First-principles data

HSE predicts that the (110) surface of FeCoNi4 (Pmm2) (4.0 Å film) has a net spin moment of 1.44 μ_B/atom.
MACE-MPA-0 (machine-learned potential) predicts that a neutral Cu vacancy in CuMnSnSe4 (Imma) (28-atom cell, chemical potentials of the pure elements) has a defect formation energy of 0.20 eV.
HSE12 gives LaAuAgGe2 (I-4m2) a density of states within about 0.4 eV of the Fermi energy of 0.199 states/eV per atom, a polycrystalline shear modulus in the Voigt-Reuss-Hill approximation of 51.66 GPa, a Hill-averaged Young's modulus of 131.2 GPa, a second-order elastic constant C11 of 159.5 GPa, a second-order elastic constant C12 of 47.21 GPa and a second-order elastic constant C13 of 72.30 GPa.
rVV10 predicts that a neutral Se vacancy (site 2 of 3) in ordered HfS0.25Se0.75Te (Pm) (24-atom cell, chemical potentials of the pure elements) has a defect formation energy of 3.90 eV.
HSE predicts that Ga2STe2 (Cm) has an average volume per atom of 29.4 Å^3/atom.
HSE predicts that an Au atom occupying a Pt lattice site in Ba3PtAs4 (C2/m) (1/5 substitution) (remark: doubtful) has a theoretical electronic gap between occupied and empty levels of 0.000 eV.
GGA-PBEsol predicts that a film, in (100) orientation, of Hf3Si (≈11 Å thick, Hf → Mn substitution at the outermost Hf sites) has a net spin moment of 0.22 μ_B/atom.
N12 predicts that Sc2Se3(001) (Fddd) (slab thickness = 11.4 Å) has an electron affinity of 3.95 eV.
Experimentally, VCl3 (R-3) has a volume of 22.62 Å³/atom (diffraction). r2SCAN+D3(BJ) predicts that VCl3 (P-31m) has an average volume per atom of 22.6 Å^3/atom.
BLYP predicts that Sc3Au2Cu (P4/mmm) (remark: doubtful: it includes the strain energy of another functional's geometry) has a heat of formation of -0.68 eV/atom.
r²SCAN gives a B atom occupying a C lattice site (site 1 of 2) in Hf4C3O (Cmmm) (1/12 substitution) an a of 6.563 Å, a lattice constant b of 9.243 Å, a unit-cell edge length c of 3.271 Å, an average of the 6 shortest interatomic distances from the doping site of 2.282 Å and a change in average atomic volume of 0.746 %.
r2SCAN+rVV10 gives ordered ZnSi0.5Ge0.5P1.5Sb0.5 (P1) a direction-averaged hole mass mh (harmonic mean) of 0.215 m0.
HSE predicts that a neutral Pd vacancy (site 4 of 4) in Mg2TaPd9 (P4/mmm) (24-atom cell, chemical potentials of the pure elements) (remark: doubtful: it includes the strain energy of another functional's geometry) has a defect formation energy of 1.96 eV.
r2SCAN+rVV10 predicts that a Pd atom occupying an Al lattice site (next to 8 Al and 4 Ti) in TiAl2 (I41/amd) (1/16 substitution) has a substitutional energy of -0.73 eV.
LDA predicts that a Ba atom occupying an Y lattice site in YInSe2 (R-3m) (1/7 substitution) (remark: doubtful: it includes the strain energy of another functional's geometry) has a substitutional energy of 1.07 eV.
TASK predicts that a nanosheet of NiCl2 (P63mc) (1-layer) has a valence band maximum below the vacuum level of 7.39 eV.
GGA-PBEsol predicts that a neutral Hf vacancy in MnHfF6 (Fm-3m) (supercell of 32 atoms) has a theoretical maximum gap around the Fermi energy of 1.648 eV and a theoretical electronic gap between occupied and empty levels of 0.000 eV.
As measured, undoped Mg0.5Zn0.5Ga2O4 (alloy, spinel, Fd-3m) has an optical gap of 4.75 eV (single crystal, 298 K, direct, from α² extrapolation, optical absorption). HISS gives a neutral Mg-on-Ga antisite (4-fold site) in ordered Mg0.5Zn0.5Ga2O4 (C2/m) (supercell of 28 atoms) a theoretical maximum gap around the Fermi energy of 3.596 eV, a theoretical electronic gap between occupied and empty levels of 0.982 eV, a total magnetic moment per cell of 1 μ_B and a maximum spin magnetic moment on a single atom of 0.303 μ_B.
GGA-PBEsol gives a neutral P vacancy (next to 4 Al) in GaAl2P3 (P63mc) (supercell of 36 atoms) (remark: doubtful: the moment doesn't fit the electron count, so bands are partly filled on this k-mesh) a total magnetic moment per cell of 0.867 μ_B and a maximum spin magnetic moment on a single atom of 0.051 μ_B.
HSE gives the (110) surface of Sc3ZnAl2 (P4/mmm) (9.3 Å film) (remark: doubtful: the cells may differ in a second way, such as a distortion that only some of them made, so their differences needn't come from the stated change) a workfunction of 3.76 eV.
GGA-PBEsol gives Bi substituting for Cd (site 1 of 2) in CdHgSSe (Pm) (1 in 8) a theoretical electronic gap between occupied and empty levels of 0.000 eV.
Stillinger-Weber (force field) predicts that ordered Cd0.2Hg0.8S (Cm) has a frequency of the lowest Γ-point optical mode (negative values denote imaginary frequencies) of 60.83 cm-1.
LDA gives a neutral Sb-on-In antisite (site 3 of 5) in In5Ga2As2Sb5 (R3m) (42-atom cell, chemical potentials of the pure elements) (remark: doubtful: it includes the strain energy of another functional's geometry) a defect formation energy of 1.34 eV.
HISS predicts that a Na atom occupying a K lattice site in KAcCl4 (P4/mmm) (12.5% Na substitution) has a theoretical maximum gap around the Fermi energy of 6.432 eV and a theoretical electronic gap between occupied and empty levels of 6.432 eV.